Formula & Space group & System & Theory & Remark & Theoretical band-gap energy [eV] & measured \\
\hline
hexagonal Fe$_3$Sn & - & shear strain of +5.4% between the [11$\bar{2}$0] and [0001] directions & PBEsol+SOC & - & 0.0 & - \\
wurtzite GaP & P63mc & -0.8% uniaxial strain along [11-20] & HSE06 & - & 2.2 & GaP (P63mc): band gap 2.19 eV (nanostructure, film, 10 K, photoluminescence excitation) \\
K$_3$WO$_3$F$_3$ & R3, No. 146 & - & Hartree-Fock+SOC & - & 14.5 & K3WO3F3 (phase not stated): band gap 4.3 eV (single crystal, inter-band transition energy) \\
V$_5$Ga & Cmmm, No. 65 & - & MS-B86bl & - & 0.0 & - \\
ScAu$_2$Sb & I4/mmm, No. 139 & - & HISS & - & 0.0 & - \\
Pt5Ag & Cmmm & on the lattice of Pt5Cu & HISS+SOC & - & 0.0 & - \\
Cd8Se5Te3 & P3m1 & - & r2SCAN+D3(BJ) & - & 0.5 & - \\
PtMnSe4 & P2/m & - & LDA & not the ground state; doubtful: it relaxed to a cell whose proportions differ from the given one's by over 8% & 0.0 & - \\
Ag$_2$O$_3$ & Fdd2, No. 43 & - & vdW-DF2 & - & 0.2 & - \\
CrRh & Pmma & - & HSE06 & - & 0.0 & - \\
VSe & P6$_3$/mmc, No. 194 & +1% [0001] uniaxial strain & HSE06 & not the ground state & 1.4 & - \\
Li$_4$Mg$_3$ZnAs$_4$ & P$\bar{4}$3m, No. 215 & - & HSE06 & - & 1.9 & - \\
Sc$_2$CdO$_4$ & R3m, No. 160 & - & LDA & - & 2.2 & - \\
Be$_4$Si$_3$CN$_8$ & C2, No. 5 & - & mBJ & - & 4.7 & - \\
In5AlAs3Bi3 & P3m1 & on the lattice of In5AlAs3Sb3 & HSEsol & - & 0.0 & - \\
Ga$_2$Al$_5$As$_7$ & R3m, No. 160 & - & DD-RSH-CAM+SOC & - & 1.9 & - \\